Computed values

- CaLaPt2Ni6B2 [P6/mmm], -1% biaxial strain in the (0001) plane: DFT-PBEsol volume 13.1 Å³ per atom
- Fe5GaAl2 [P4/mmm]: PET-OMat-S (machine-learned potential) bulk modulus 89 GPa
- orthorhombic Y<sub>7</sub>Ni<sub>2</sub>TeSe [Imm2, orthorhombic], -1% uniaxial strain along [001]: DFT (r2SCAN) longest distance from Se to its first shell of neighbours 3.158 Å, mean transverse strain 0.272 %
- monoclinic MgGeAl<sub>2</sub>In<sub>2</sub>O<sub>8</sub> [Cm, monoclinic]: mBJ calculated smallest direct gap 3.703 eV
- trigonal TaNb<sub>2</sub>SiC<sub>4</sub> [P3m1, trigonal], P3m1 order with 40% unlike pairs: PBEsol+DMFT largest lasting moment of a d shell in the paramagnet 0.110 μB, largest instantaneous moment of a d shell 1.645 μB, mass enhancement of the quasiparticles 1.051
- FeCo10Ni [Pmm2], at 15 GPa: DFT-PBEsol calculated band gap 0.00 eV
- KBaHgSb [F-43m]: DFT-PBEsol volume 34.1 Å³ per atom
- monoclinic Na<sub>4</sub>IrS<sub>4</sub> [C2/m, monoclinic]: DFT-PBEsol (remark: not the ground state; without LO-TO splitting) highest zone-center phonon frequency 384 cm⁻¹
- monoclinic BiAlB<sub>2</sub>O<sub>6</sub> [C2, monoclinic], +3.38% shear strain between [100] and [010]: DFT-PBEsol (remark: doubtful) hole mass (harmonic mean over directions) 2.041 m_e
- La2Zr2O7 [Fd-3m]: r2SCAN+SOC volume 14.4 Å³ per atom [experimental value: volume 14.26 Å³/atom (diffraction)]
- tetragonal Na<sub>5</sub>CuO<sub>2</sub>Te [P4/mmm, tetragonal], +3.6% shear strain between [100] and [001]: MACE-MPA-0 (machine-learned potential) energy relative to the unstrained cell 0.969 meV/atom, shear stress 0.402 GPa
- rhombohedral ordered Mg<sub>0.25</sub>Hg<sub>0.75</sub>S [R3m, rhombohedral], +1.6% biaxial strain in the (0001) plane: hybrid DFT (HSE06) lattice constant a 4.219 Å, lattice constant c 39.95 Å, density 6.101 g/cm³, mean distance to the nearest neighbour 2.537 Å, shortest distance from Mg to its first shell of neighbours 2.454 Å, longest distance from Mg to its first shell of neighbours 2.519 Å
- NbMoN2 [P-6m2]: GW (G0W0 from PBEsol) calculated band gap 0.00 eV
- rhombohedral LaYO<sub>3</sub> [R-3, rhombohedral], -1.5% biaxial strain in the (11-20) plane: DFT-PBEsol energy relative to the unstrained cell 3.806 meV/atom, mean in-plane stress, positive in tension -2.631 GPa
- tetragonal Ti<sub>2</sub>MoPt [P4/mmm, tetragonal]: MACE-MPA-0 (machine-learned potential) formation energy -0.63 eV per atom
- orthorhombic HfWV<sub>2</sub>Si<sub>4</sub> [Pmm2, orthorhombic]: hybrid DFT (HSE06) density of states within about 0.2 eV of the Fermi level 0.411 states/eV per atom
- trigonal Co<sub>5</sub>Pt<sub>4</sub>Ni [P3m1, trigonal]: PBEsol+DMFT largest lasting moment of a d shell in the paramagnet 1.496 μB, largest instantaneous moment of a d shell 1.867 μB, mass enhancement of the quasiparticles 2.898
- monoclinic C<sub>6</sub>H<sub>8</sub>Bi<sub>8</sub>S<sub>8</sub> [C2/m, monoclinic], at 3 GPa: rVV10 (remark: doubtful: the cells may differ in a second way, such as a distortion that only some of them made, so their differences needn't come from the stated change) density of states within about 0.4 eV of the Fermi level 0.245 states/eV per atom
- monoclinic HfSn<sub>2</sub>S<sub>4</sub>Se<sub>2</sub> [Cm, monoclinic]: rev-vdW-DF2 (remark: doubtful: the gap is so narrow that the bands may be inverted) mean electron effective mass 0.49 electron masses
- hexagonal RbKNaSb [P6<sub>3</sub>mc, hexagonal]: LC-ωPBE calculated smallest direct gap 4.793 eV
- orthorhombic Pu [Fddd, orthorhombic], +1.2% biaxial strain in the (010) plane: DFT (LDA) density of states within about 0.2 eV of the Fermi level 2.119 states/eV per atom, mean Fermi velocity 2.449 10⁵ m/s
- trigonal Rb<sub>2</sub>KCrI<sub>6</sub> [P-3m1, trigonal]: DFT-PBEsol net magnetic moment 0.30 μB per atom
- ordered RbMo0.5W0.5Cl6 [R-3m, No. 166]: MGGAC (remark: doubtful: the average over energy may be far from the value at the Fermi level itself, and can even change the other way) density of states within about 0.4 eV of the Fermi level 0.401 states/eV per atom
- orthorhombic InCuGeS<sub>3</sub> [Ama2, orthorhombic]: hybrid DFT (HSE06) calculated band gap 1.61 eV